{"formula": "samarium monoaluminate", "sg": "Pnma, orthorhombic", "case": "(100)-oriented surface", "xc": "DFT (r2SCAN)", "surface energy γ [J/m^2]": 1.81}
{"formula": "rhombohedral barium titanium oxide", "measured": "volume 12.84 Å³/atom (diffraction)", "xc": "r²SCAN+rVV10", "mean atomic volume [Å³ per atom]": 12.8}